First-principles data

[WC] Mn2CoSn [F-43m]: net magnetic moment μ = 1.90 μB per atom; vs experiment: saturation moment per atom = 0.745 μB (polycrystal, 5 K, SQUID)
[DFT-r2SCAN] CaPbZr2O6 [Imm2]: reciprocal of the direction-averaged inverse hole effective mass = 1.843 m_0, Γ-point frequency of the computational cell's topmost phonon branch = 778.9 cm⁻¹
[r2SCAN-L] SiTe [#216]: calculated band gap E_g = 0.00 eV; vs experiment: SiTe (amorphous): optical gap = 1.24 eV (mobility edge to mobility edge transition, pump-probe reflectivity)
[mBEEF] CoPdPt2Ni4Ge2Si2 [#107]: volume = 12.4 Å³ per atom
[DFT-r2SCAN] Sc2In2AlN5 [#166], pressurized to 1.5 GPa (remark: without LO-TO splitting): highest phonon wavenumber at q = 0 (without LO–TO splitting) = 686 cm⁻¹
[DFT-r2SCAN] KRhF6 [#148]: volume = 14.3 Å³ per atom
[DFT-HSE06] hexagonal ZnS, +2% equibiaxial strain in (10-10): calculated smallest valence-to-conduction band gap at the same k-point = 3.044 eV; vs experiment: unstrained ZnS (2H, P63mc): band gap = 3.91 eV (2 K, gap at Gamma)
[DFT-r2SCAN] InGa2Al2Sb5 [#44]: volume = 30.3 Å³ per atom
[optB88-vdW] SnZnS2 [#5]: electron band mass = 0.49 m_0
[PET-OMAD-S (machine-learned potential)] In5As2Sb3 [#44]: incompressibility = 46 GPa
[rVV10] LaGaAl [Amm2]: average DOS within approximately ±0.4 eV of the Fermi level = 0.662 states/eV per atom
[PET-OMat-S (machine-learned potential)] Ca2PtPd [#123]: elastic stiffness coefficient c44 = 25.89 GPa, ν_H = 0.334, aggregate compressional wave velocity V_P = 3.580 km/s, transverse elastic wave velocity in the polycrystal = 1.789 km/s, Debye temperature from elastic constants = 214.5 K